Calculated properties

Q: What does r²SCAN give for HfScSb (P4/nmm, no. 129)?
A: The calculated band gap is 0.00 eV.

Q: What does HSE06 give for Ga₆Sr₄O₁₂Te (I4̄3m, no. 217)?
A: The calculated band gap is 3.15 eV.

Q: What does HSE06 give for srilankite Ti₂ZrO₆?
A: The calculated band gap is 4.90 eV.

Q: What does HSE06 give for InNaTe₂ (I4/mcm, no. 140)?
A: The calculated band gap is 1.41 eV.

Q: What does r2SCANh give for ordered Cu₂Mg₀.₁₂₅Zn₀.₈₇₅GeS₄ (P4̄2m, no. 111)?
A: The calculated band gap is 1.55 eV.

Q: What does HSE06+D3 give for HfIn₁₆Sc₁₅S₄₈ (P1, no. 1)?
A: The calculated band gap is 0.00 eV.

Task: estimate the HSE06 result for WMg₁₅Si₁₆O₄₈ (Cm, no. 8).
Answer: calculated band gap 2.63 eV

Task: estimate the HSE06 result for ordered Cu₂Hg₀.₆Cd₀.₄SnS₄ (C2, no. 5).
Answer: calculated band gap 0.82 eV

Task: estimate the HSE06 result for AgGaTe2 (I-42d).
Answer: calculated band gap 1.18 eV
Experiment gives AgGaTe2 (I-42d) a band gap of 1.15 eV.

Q: What does HSE06 give for Al₇MnGd₈O₂₄ (P1̄, no. 2)?
A: The calculated band gap is 3.11 eV.

Q: What does HSE06 give for HoCl2F (C2/c) (remark: 4f levels left out)?
A: The calculated band gap is 6.32 eV.

Q: What does r²SCAN give for ZnHfN2 (R-3m) (no spin)?
A: The calculated band gap is 1.92 eV.